When monoclinic cesium cadmium indium phosphide (CsCdInP2) (C2/m, monoclinic) is calculated with r²SCAN, the computed bandgap is 0.9 eV.
When Pd2AuAgSn4 (P-3m1) is calculated with mBEEF, the cell volume per atom is 21 Å^3/atom.
We ran GGA-PBEsol on GeSi7C2 (Imm2) (at 6 GPa) and found that its computed bandgap is 0.0 eV.
We ran GGA-PBEsol on B20 manganese monosilicide (biaxial ε∥ = -0.5%, (110) plane) and found that its cell volume per atom is 11 Å^3/atom. Experimentally, unstrained MnSi (P213) has a volume of 11.82 Å³/atom (diffraction).